Calculated properties

## NbWS3Se in P3m1, H_i^{0}, 24-atom simulation cell
vdW-DF results
DOS within ~0.4 eV of EF: 0.287 states/eV per atom

## LiI, (110) film, about 10 Å thick, with Ag for the outermost Li
LDA results
electron affinity (EA): 4.52 eV

## HfZrTi2VN5 in Imm2
PBE results
magnetization M: 0.11 μB/atom

## zinc blende aluminum nitride, (110) face, 12.4 Å thick film
r²SCAN results
computed Eg^dir: 3.570 eV
measured: AlN (F-43m): smallest direct gap 5.93 eV (film, spectroscopic ellipsometry)

## antifluorite magnesium plumbide
PBEsol results
remark: doubtful
DOS within ~0.2 eV of EF: 0.116 states/eV per atom

## Ge2Sc2SeTe4 in Cm
PET-OMat-S (machine-learned potential) results
cell volume per atom: 28.6 Å³ per atom

## Ru4Rh2CoNiAl8 in Cmmm
PET-OMat-S (machine-learned potential) results
Voigt–Reuss–Hill shear modulus: 102.0 GPa
aggregate Young's modulus Y (VRH): 258.1 GPa
highest zone-center phonon frequency of the computed cell: 382.4 cm-1
ΔE_mix vs. Cmmm Ru2RhNiAl4 and Cmmm Ru2RhCoAl4: 0.858 meV atom⁻¹

## zinc blende gallium phosphide in F-43m
MACE-MPA-0 (machine-learned potential) results
Voigt–Reuss–Hill shear modulus: 41.22 GPa
aggregate Young's modulus Y (VRH): 105.6 GPa
elastic tensor component C11: 120.6 GPa
elastic tensor component C12: 59.99 GPa
elastic tensor component C44: 50.64 GPa
ν (Hill average): 0.281
measured: shear modulus 58 GPa (zincblende, isotropic polycrystal average), Young's modulus 140 GPa, C11 140.5 GPa (298 K), C12 62.53 GPa (zincblende, single crystal, 300 K, n-type, 1-8e16 cm-3), C44 70.5 GPa (single crystal, 298 K), Poisson's ratio 0.31 (single crystal)

## mitrofanovite Pt3Te4 in R-3m
r²SCAN results
DOS within ~0.2 eV of EF: 0.316 states/eV per atom

## BaSb2O6 (barium antimonate) in P-31m, (11-20) face, 8.1 Å thick film
PBE results
electron affinity (EA): 4.82 eV

## ZnCd7S4Se3Te in Pm
PBE results
ρ_calc: 5.029 g/cm3
nearest-neighbor distance averaged over all atoms: 2.564 Å
length of lattice vector a: 7.429 Å
b lattice parameter: 4.287 Å
cell length c: 14.15 Å
conventional unit cell angle β: 99.92 degrees

## TaAsP in C2/m, (100) face, 15.9 Å thick film
HSE03 results
work function Φ: 4.81 eV

## HfSeTe in P3m1, sheet, thickness of 2 layers
LDA results
DOS within ~0.2 eV of EF: 0.234 states/eV per atom

## zinc blende indium nitride, (110) face, 8.9 Å thick film
HSEsol results
electron affinity (EA): 4.88 eV
measured: InN (P63mc): electron affinity 5.8 eV (approximate)

## Sn2SiGe3 in Cm, (010) face, 4.2 Å thick hydrogen-passivated film
PBEsol+D3(BJ) results
electron affinity (EA): 3.19 eV

## HfSTe, sheet
RPBE results
remark: doubtful
VBM depth below vacuum: 4.77 eV

## ZrO2 in P42/nmc, Ta substituting for Zr, 12.5% Ta
LAK results
net spin magnetization integrated over the cell: 1 Bohr magnetons
maximum local spin moment: 0.700 Bohr magnetons

## Cd3SSe2 in Cm, V_Cd^{0} (site 5 of 6), 24-site supercell, all Δμ = 0 relative to the elemental phases
LDA results
remark: doubtful: it includes the strain energy of another functional's geometry
formation energy E_f: 3.38 eV

## HfTi in Cm, (010) surface, 6.1 Å film
PBEsol results
work function Φ: 3.27 eV

## fcc titanium, (001) face, 10.1 Å thick film
revPBE results
computed energy band gap: 0.00 eV
measured: bulk Ti (P63/mmc): band gap 0 eV (a metal, no gap)

## Li3MnO2F2 in Cmmm
PW91 results
computed max. energy gap near EF: 2.465 eV
computed energy separation between the highest filled and lowest empty states: 2.465 eV

## ThCo2Si2 in I4/mmm, (100) surface, 4.0 Å film
rVV10 results
DOS within ~0.2 eV of EF: 0.576 states/eV per atom
maximum local spin moment: 0.000 Bohr magnetons

## Pb3CdTe4 in R-3m, (11-20) surface, 9.0 Å film
PBEsol results
electron affinity (EA): 3.99 eV

## tetragonal Zr2Fe, (101) face, 10.4 Å thick film
PBEsol results
surface formation energy: 2.03 J/m2

## MoSeTe in P-3m1, P_Te, +1.2% biaxial strain in the (0001) plane (indexed on the ordered cell), 1 in 8
MACE-MPA-0 (machine-learned potential) results
remark: doubtful: it includes the strain energy of another functional's geometry
energy of substitution: 0.49 eV

## NiBr2 in R-3m, sheet, 3 layers
LDA results
electron affinity (EA): 5.58 eV

## Hf2WTi2C5 in R3m
PBEsol results
length of lattice vector a: 3.132 Å
cell length c: 38.37 Å

## ordered Zr0.5Ti0.5O2 in I41/a, H_i^{0}, 24-atom simulation cell
PBEsol results
net spin magnetization integrated over the cell: 1 Bohr magnetons
maximum local spin moment: 0.355 Bohr magnetons

## ordered Hf0.25Zr0.75O2 in Pmm2, Sb_Zr (site 1 of 2), 1-in-6 replacement
RPBE results
remark: doubtful
computed max. energy gap near EF: 2.124 eV

## YScAlN3 in P3m1, (11-20) face, 4.8 Å thick film
SevenNet-0 (machine-learned potential) results
surface formation energy: 2.07 J/m2

## ordered In0.2Ga0.8N in I-4, Ga_i^{0}, 30-site supercell, all Δμ = 0 relative to the elemental phases
SCAN results
remark: doubtful: it includes the strain energy of another functional's geometry
formation energy E_f: 7.28 eV

## geikielite (magnesium titanate), N_O, dopant: N, 16.7%
HSEsol results
remark: doubtful
computed max. energy gap near EF: 2.219 eV
measured: undoped MgTiO3 (geikielite, R-3): band gap 3.7 eV